{"formula": "tetragonal YSc2InN4", "sg": "P4/mmm", "case": "+2% biaxial strain in (001), no Poisson relaxation", "xc": "r2SCAN", "calculated Eg (direct) [eV]": 0.469}
{"formula": "rhombohedral Pb7STe6", "sg": "R-3m", "xc": "revPBE0+SOC", "calculated Eg (direct) [eV]": 0.761}
{"formula": "HfZr4S10", "sg": "C2/m", "xc": "evGW0@PBEsol", "calculated Eg (direct) [eV]": 2.017}
{"formula": "LuSbO4", "sg": "P2/c", "case": "on the lattice of LuBiO4", "xc": "HSE06", "calculated Eg (direct) [eV]": 3.780}
{"formula": "FrBiBr6", "sg": "R-3", "case": "+1.5% biaxial strain in the (11-20) plane", "xc": "PBE0-1/3+SOC", "calculated Eg (direct) [eV]": 2.559}
{"formula": "Cd4SiGeO8", "sg": "F-43m", "xc": "DD-r²SCANH", "calculated Eg (direct) [eV]": 3.605}
{"formula": "trigonal GaAl3N4", "sg": "P3m1", "case": "ε_[0001] = -1.2%, uniaxial", "expt.": "GaAl3N4 (alloy, P63mc): band gap 5.2 eV (film, doped, 295 K, photoluminescence)", "xc": "DD-r²SCANH", "calculated Eg (direct) [eV]": 5.603}
{"formula": "cubic LiSrIrH6", "sg": "F-43m", "xc": "LDA", "calculated Eg (direct) [eV]": 3.255}